According to DFT-LDA, a neutral Cu vacancy in NiCuAl4 (P-3m1) (24-atom cell, from the pure elements) (remark: doubtful: it includes the strain energy of another functional's geometry) has a formation energy of 1.13 eV.
According to r2SCAN meta-GGA, a (100) slab of Sc<sub>3</sub>NiC<sub>4</sub> (Immm, no. 71) (d<sub>slab</sub> = 5.1 Å) has a mean distance to the nearest neighbour of 1.820 Å, a distance between the film's outermost nuclei of 3.340 Å and a shortest distance between two atoms of 1.340 Å.
According to r2SCAN meta-GGA, a (110) slab of chalcopyrite CuBSe<sub>2</sub> (d<sub>slab</sub> = 5.6 Å) has an ionization energy of 5.53 eV.
At the MACE-MPA-0+D3(BJ) (machine-learned potential) level, Cu<sub>2</sub>Bi<sub>2</sub>O<sub>2</sub>SSe (P4mm, no. 99) (remark: without LO-TO splitting) shows a highest zone-center phonon frequency of 416 cm-1.
At the PBEsol+DMFT level, a neutral Fe vacancy in TiFe4Zn (F-43m) (24-atom cell) shows a largest lasting moment of a d shell in the paramagnet of 1.354 μB and a largest instantaneous moment of a d shell of 2.173 μB.
At the PET-OMat-S (machine-learned potential) level, TiNbWAl (P4mm, no. 99) (remark: without LO-TO splitting) shows a highest zone-center phonon frequency of 290 cm-1.
At the DFT-LDA level, ZrTaCo3Ni (R3m) shows a calculated band gap of 0.00 eV.
According to HISS+SOC, a (001) slab of SnS (P4/nmm, no. 129) (d<sub>slab</sub> = 17.2 Å) has a calculated smallest direct gap of 1.382 eV. Experiment gives bulk SnS (alpha-SnS, orthorhombic Pnma) a smallest direct gap of 1.3 eV (single crystal, 300 K, spectroscopic ellipsometry).
According to HISS+SOC, a sheet of ZrS2I2 (C2/m) (1 layer) has an ionization energy of 6.94 eV.
According to DFT-LDA, a neutral Mn interstitial in Ti2MnTe6 (P-3m1) (36-atom cell) has a density of states within about 0.4 eV of the Fermi level of 0.665 states/eV per atom, a spin polarisation near the Fermi level of 5.33 %, a net spin moment of the cell of 16.38 μB and a largest spin moment on one atom of 4.058 μB.
According to r2SCAN+rVV10, a S dopant on a P site in SrFe<sub>2</sub>P<sub>4</sub> (I4/mmm, no. 139) (1 of 16 replaced) has a substitution energy of 0.12 eV.
According to DFT (PBEsol), FeF<sub>2</sub> (Pa-3, no. 205) has a largest spin moment on one atom of 3.547 μB. Measurements on FeF2 (P42/mnm) find an ordered moment of 4 μB (for Fe, 23 K).
According to r2SCAN meta-GGA, La3Ga2Ge4 (C2/m) has a calculated band gap of 0.00 eV.
At the DFT (PBEsol) level, a thin (100)-oriented layer of HfTiV<sub>2</sub>O<sub>8</sub> (thickness: approx. 10 Å, indexing: ordered cell, substitution: S for outermost O) shows a density of states within about 0.2 eV of the Fermi level of 0.397 states/eV per atom, a spin polarisation near the Fermi level of 88.91 % and a largest spin moment on one atom of 1.080 μB.
At the HSE06 hybrid DFT level, SrCaYO<sub>3</sub> (C2/m, no. 12) shows a formation energy of -2.82 eV/atom.
At the r2SCAN+SOC level, the (11-20) surface of MgScPd4Sn2 (R-3m) (9.1 Å film) shows a calculated band gap of 0.00 eV.
At the HSE06 hybrid DFT level, a (10-10) slab of BaAu<sub>5</sub> (P6/mmm, no. 191) (d<sub>slab</sub> = 8.0 Å) shows a calculated band gap of 0.00 eV. Experimentally, bulk BaAu5 (P6/mmm) has a band gap of 0 eV (a metal, no gap).
At the HSE06 hybrid DFT level, La<sub>2</sub>Y<sub>2</sub>Zn<sub>3</sub>Ga (R3m, no. 160) shows a volume of 25.2 Å³/atom.
According to r2SCAN meta-GGA, a thin (010)-oriented layer of WPt<sub>3</sub>Ni (thickness: approx. 14 Å, indexing: ordered cell, substitution: Pd for outermost Pt) has a work function of 4.72 eV.
At the PBEsol+DMFT level, YMn3Al2Ga2O12 (C2/m) (remark: not the ground state) shows a largest lasting moment of a d shell in the paramagnet of 3.957 μB and a largest instantaneous moment of a d shell of 4.034 μB.
At the DFT (PBEsol) level, TaIr<sub>17</sub>Al<sub>54</sub> (R3m, no. 160) shows a density of states within about 0.4 eV of the Fermi level of 0.220 states/eV per atom.
At the r2SCAN meta-GGA level, the (001) surface of NiNbO4 (C2/m) (12.2 Å film) shows a net magnetic moment of 0.17 μB/atom.
According to r2SCAN+SOC, a (110) slab of Ta<sub>2</sub>Ru<sub>3</sub>IrAl<sub>2</sub> (P4mm, no. 99) (d<sub>slab</sub> = 10.8 Å) (remark: doubtful: it includes the strain energy of another functional's geometry) has a surface energy of 2.15 J/m2.
According to WC, Au<sub>2</sub>Ag<sub>3</sub>Zn<sub>6</sub> (C2/m, no. 12) (remark: doubtful) has a density of states within about 0.4 eV of the Fermi level of 0.295 states/eV per atom.
According to HSEsol, Ir<sub>4</sub>Pd<sub>5</sub> (I4/mmm, no. 139) has a volume of 14.0 Å³/atom.
At the r2SCAN+rVV10 level, In substituting for Au in A15 Ta3Au (Pm-3n) (1 in 8) shows a substitution energy of 0.44 eV.
According to DFT (PBEsol), a (0001) slab of Nb<sub>2</sub>V<sub>3</sub>Mo<sub>2</sub> (R-3m, no. 166) (d<sub>slab</sub> = 6.2 Å) has a work function of 3.95 eV.
At the MS-PBEl level, Ba6GaBi2 (P-62m) shows a calculated band gap of 0.00 eV.
According to DFT-LDA, Pb substituting for Ta in 2H-TaS2 (P63/mmc) (1 in 8) (remark: doubtful: the cells may differ in a second way, such as a distortion that only some of them made, so their differences needn't come from the stated change) has a density of states within about 0.4 eV of the Fermi level of 0.630 states/eV per atom.
At the DFT (PBEsol) level, a (110) slab of Sr<sub>2</sub>Cu (I4/mmm, no. 139) (d<sub>slab</sub> = 8.0 Å) shows a surface energy of 0.50 J/m2.
At the HSE06 hybrid DFT level, the (101) surface of Ca5Mg4Y (P4/mmm) (3.8 Å film) shows a density of states within about 0.2 eV of the Fermi level of 0.792 states/eV per atom.
According to PET-OMAD-S+D3(BJ) (machine-learned potential), Ga<sub>3</sub>SeS<sub>2</sub> (Cm, no. 8) has a bulk modulus of 41 GPa.